crystal  symmetry  case  method  remark  result  experiment
fcc copper  -  -  LDA  -  bulk modulus B0 180 GPa  bulk modulus 140 GPa (cold-drawn)
Ca2Si3C  R32  under uniaxial strain of -2.4% in the [1-100] direction  PET-MAD-S 1.6 (machine-learned potential)  -  energy difference ΔE with respect to the unstrained lattice 2.748 meV/atom; applied uniaxial stress (σ > 0 for tension) -2.093 GPa  -
CuInS2  P63/mmc  -  GW (G0W0 from PBE)  -  theoretical energy gap 1.52 eV  CuInS2 (chalcopyrite, I-42d): band gap 1.5 eV (298 K)
cuprite dicopper oxide  -  (001) plane strained biaxially by +1.5%, remaining dimensions unchanged  rigid-ion Morse (force field)  -  lowest zone-centre optic mode frequency (negative when imaginary) 46.43 1/cm  -
CaCo2Se4  Fd-3m  -  PBEsol  without LO-TO splitting  ω_max(Γ) 283 1/cm  -
MgTiCo6C2  P4/mmm  -  PBE  doubtful  density of states within about 0.2 eV of the Fermi energy 0.451 states/eV per atom  -
In3PAs2  P3m1  -  PBE  -  V/N 28.3 Å^3/atom  -
Sc3Si2N3O4  I-4m2  pressure: 2.5 GPa  TPSS  -  theoretical energy gap 1.50 eV  -
aluminium oxide (Al2O3)  R3m  under uniaxial strain of -2.4% in the [0001] direction  PBEsol  -  hole effective mass (harmonic mean over directions) 0.779 m₀; energy difference ΔE with respect to the unstrained lattice 6.318 meV/atom; applied uniaxial stress (σ > 0 for tension) -9.126 GPa  -
CoFe4  Fmmm  -  r2SCAN+rVV10  -  total magnetic moment per atom 2.43 Bohr magnetons per atom  -
Co7GeSi  P3m1  pressure: 9 GPa  PBE  -  density of states within about 0.2 eV of the Fermi energy 1.076 states/eV per atom; spin polarization near EF -58.55 %; largest local spin magnetic moment μ_spin 1.500 Bohr magnetons  -
NiFe  P4/mmm  -  LDA  -  density of states within about 0.2 eV of the Fermi energy 1.255 states/eV per atom; spin polarization near EF -26.62 %; largest local spin magnetic moment μ_spin 2.204 Bohr magnetons  NiFe (alloy, Fm-3m): ordered moment 2.6 μB (for Fe, neutron diffuse scattering)